DFT results

r2SCAN meta-GGA predicts that Li4NCl in R-3m (remark: with a line 97% as strong at 271 cm⁻¹) has a position of the strongest Raman peak above 50 cm⁻¹ of 575 cm-1.

r2SCAN meta-GGA predicts that MgSb2O4 in P42/mbc has a static dielectric constant of 9.1.

r2SCAN+U gives MgHfBr6 in R3 a density ρ of 4.46 g/cc and an E_hull (compound itself excluded from the hull) of -12 meV per atom.

r2SCAN+rVV10 gives the BeCdGe2As4 (100) surface in I-4 a VBM depth below vacuum of 5.04 eV.

r2SCAN+U gives AgMnO2 in C2/m a maximum local moment m_max of 3.35 μB, a volume magnetization μ0M of 0.00 T and a lowest energy among non-FM spin configurations, referenced to FM of -31 meV per magnetic atom.

r2SCAN meta-GGA predicts that Y3Ag in Pnma has a vF (rms) of 1.73 10⁵ m/s, an intraband plasma frequency for a-axis polarisation of 1.26 eV, a b-axis plasma frequency of 1.20 eV and a plasma frequency ωp along c of 1.21 eV.

PBE0 predicts that K2Cd2Si2O7 in P-31m has an average volume per atom of 13.1 Å³/atom.

HSEsol predicts that Mg3CdTe4 in P-43m has a theoretical Eg^dir of 2.69 eV, a bandgap calculated with spin–orbit coupling (SOC) of 2.40 eV, a density ρ of 4.34 g/cc and an E_hull (compound itself excluded from the hull) of 2 meV per atom. In experiments on Mg3CdTe4 (alloy, F-43m), the band gap is 2.8 eV (film).

r2SCAN meta-GGA predicts that MgZnO2 in Pna21 has an average volume per atom of 11.8 Å³/atom.

r2SCAN meta-GGA gives Ca2Si5N8 in Cc a magnetic moment per atom of 0.00 μ_B/atom.

r2SCAN meta-GGA predicts that LaCoN3 in P4bm (remark: the magnetic order is undecided) has a magnetic moment per atom of 0.00 μ_B/atom.

revTPSS predicts that PdGa in P213 has a ΔEf of -0.73 eV atom⁻¹. As measured, it has a formation enthalpy of -143 kJ/mol (give or take 0.024, by high-temperature direct synthesis calorimetry).

DFT-LDA gives the ScGe2 (061) surface in Cmcm an E_surf of 1.31 J/m^2.

r2SCAN+rVV10 predicts that the Ni5ZnAl2 (201) surface in Pbam (no spin) has an E_surf of 2.29 J/m^2.

r2SCAN, from the Fermi surface predicts that Ba2Ta3O9 in P-3m1 has a direction-averaged plasma frequency of 3.39 eV.

r2SCAN meta-GGA predicts that Mo in Im-3m has a density ρ of 10.14 g/cc, an E_hull (compound itself excluded from the hull) of -2 meV per atom and a N(EF) of 0.56 per eV per atom. Experiment gives it a density of 10.24 g/cm³ (bcc, 293 K).